DFT results

When rutile titanium(IV) oxide (No. 136) is calculated with DFT-HSE06, the theoretical width of the largest electronic gap close to EF is 3.440 eV and the theoretical highest occupied to lowest unoccupied eigenvalue gap is 3.440 eV. Measurements on TiO2 (P42/mnm) find a band gap of 3.02 eV (rutile). We ran OFR2 on WAs2 (C2/m) and found that its density of states within about 0.4 eV of the Fermi energy is 0.405 states/eV per atom. When Nb3Co2RuSi3 (No. 38) is calculated with optB88-vdW, the net magnetic moment μ is 0.00 μB/atom. When Na4Cd4As3P (No. 215) is calculated with PET-MAD-S 1.6 (machine-learned potential), the G_Hill is 27.43 GPa, the E_Hill is 68.50 GPa, the Γ-point frequency of the computational cell's topmost phonon branch is 255.3 cm^-1, the excess enthalpy over a mechanical mixture of F-43m NaCdAs and F-43m NaCdP is 1.610 meV atom⁻¹, the VRH Poisson's ratio is 0.249 and the longitudinal sound velocity vl (polycrystalline) is 4.113 km s⁻¹. We ran DFT-HSE06 on SrMgPt2Sn(100) (No. 119) (d_slab = 8.7 Å) and found that its theoretical energy band gap is 0.00 eV. When the (010) face of lapieite (CuNiSbS3) (d_slab = 7.4 Å) is calculated with DFT-HSE06, the ionization potential is 5.71 eV. We ran DFT-PBEsol on Ca2MgNi2(100) (No. 71) (d_slab = 8.3 Å) and found that its density of states within about 0.2 eV of the Fermi energy is 0.617 states/eV per atom. We ran DFT-PBEsol on the (110) surface of BiNbO4 (Cmc21) (7.6 Å film) and found that its theoretical min. direct gap is 2.688 eV. Experimentally, bulk BiNbO4 (P-1) has a band gap of 3.36 eV (powder, diffuse reflectance). We ran DFT-HSE06 on ordered In0.6Ga0.4Sb(100) (No. 119) (d_slab = 4.5 Å) and found that its ionization potential is 5.11 eV. We ran DFT-HSE06 on substitutional Au on the Pd site (Au_Pd) in NbRh2Pd (No. 123) (1/8 substitution) (remark: doubtful: it includes the strain energy of another functional's geometry) and found that its substitution energy E_sub is 0.55 eV. When a freestanding sheet of CoPt3Se8 (No. 166) (1-layer slab) is calculated with r2SCAN+rVV10, the energy of cleavage is 0.46 J/m2. We ran rVV10 on substitutional As on the Se site (As_Se) in TiPt2S5Se (No. 156) (1/4 substitution) and found that its substitution energy E_sub is 1.41 eV. We ran DFT-r2SCAN on substitutional Pt on the Ir site (Pt_Ir) in Hf2IrAl3 (No. 194) (1/6 substitution) and found that its substitution energy E_sub is -0.20 eV. When IrAl3 (No. 63) is calculated with PET-OMAD-S (machine-learned potential), the ΔHf is -0.61 eV per atom. When Ti3Ga (No. 59) is calculated with DFT-r2SCAN, the ΔHf is -0.35 eV per atom. When substitutional O on the F site (O_F) (site 1 of 3) in CuSiF6 (copper silicofluoride) (No. 2) (4.17% O substitution) is calculated with DFT-PBEsol (remark: doubtful), the theoretical width of the largest electronic gap close to EF is 4.210 eV. We ran DFT-r2SCAN on a neutral H interstitial defect (H_i) in Zr6RhAl2 (No. 189) (27 atoms/cell) and found that its maximum displacement of a host atom from its unrelaxed position is 0.149 angstrom. When a neutral Au-on-Si antisite (Au_Si) in Au5SiSb (No. 123) (28 atoms/cell) is calculated with DFT-r2SCAN, the mean radial displacement of the defect's first coordination shell (positive outward) is 0.147 angstrom and the maximum displacement of a host atom from its unrelaxed position is 0.184 angstrom. We ran PET-MAD-S 1.6 (machine-learned potential) on Y4C2Te (No. 166) and found that its G_Hill is 37.34 GPa, its E_Hill is 93.16 GPa, its elastic tensor component C11 is 127.1 GPa, its elastic tensor component C12 is 23.72 GPa, its elastic tensor component C13 is 29.33 GPa and its elastic tensor component C33 is 135.3 GPa. We ran r2SCAN+D3(BJ) on CdSnSeTe (No. 160) and found that its lattice constant a is 4.352 angstrom, its lattice parameter c is 24.42 angstrom, its density is 5.444 g cm⁻³, its ⟨dNN⟩ is 2.761 angstrom and its average layer spacing d_avg is 8.140 angstrom. We ran DFT-r2SCAN on a (111)-oriented film of ordered Mg2Si0.25Sn0.75 (approx. thickness 12 Å, Cd instead of the outermost Mg) and found that its ionization potential is 3.84 eV. We ran MS-B86bl on Y4Co4InGa (No. 5) (remark: doubtful: it includes the strain energy of another functional's geometry) and found that its ΔHf is -0.33 eV per atom. We ran DFT-HSE06 on substitutional Se on the Zn site (Se_Zn) in stannite-type CZGeS (1/4 substitution) and found that its theoretical width of the largest electronic gap close to EF is 1.648 eV and its theoretical highest occupied to lowest unoccupied eigenvalue gap is 1.648 eV. Measurements on undoped Cu2ZnGeS4 (stannite, I-42m) find a band gap of 2.25 eV (300 K, direct). We ran AM05 on CsRbInBiI6 (No. 146) and found that its conduction-band effective mass is 0.18 mₑ. We ran DFT-r2SCAN on a (11-20)-oriented film of PtAg3 (approximately 8 Å thick, {110} in cubic notation, with copper replacing the outermost silver) and found that its work function is 4.51 eV. We ran LDA+SOC on Ra2Sn(111) (No. 225) (d_slab = 19.6 Å) (remark: doubtful: it includes the strain energy of another functional's geometry) and found that its surface energy is 0.36 J/m2. When substitutional As on the O site (As_O) (site 5 of 5) in monoclinic yttrium sesquioxide (1/18 substitution) is calculated with DFT-PBEsol, the M_tot per cell is 1 Bohr magnetons and the largest atomic spin magnetic moment is 0.389 Bohr magnetons. We ran DFT-r2SCAN on TaW2 (No. 139) and found that its lattice constant a is 3.198 angstrom and its lattice parameter c is 9.658 angstrom. When substitutional Bi on the Zn site (Bi_Zn) (site 2 of 3) in Be4CdZn3Te8 (No. 156) (16.7% Bi substitution) is calculated with DFT-r2SCAN (remark: doubtful), the M_tot per cell is 0.256 Bohr magnetons and the largest atomic spin magnetic moment is 0.066 Bohr magnetons. When Ti3Pd5 (P4/mmm) is calculated with r2SCAN+SOC, the density of states within about 0.4 eV of the Fermi energy is 0.698 states/eV per atom. When the (010) surface of SrTlO2Br (P21/m) (6.5 Å film) is calculated with HSE03, the CBM depth below vacuum is 2.82 eV. When MgZrN2(001) (No. 62) (d_slab = 11.1 Å) is calculated with DFT-PBEsol, the surface energy is 1.52 J/m2.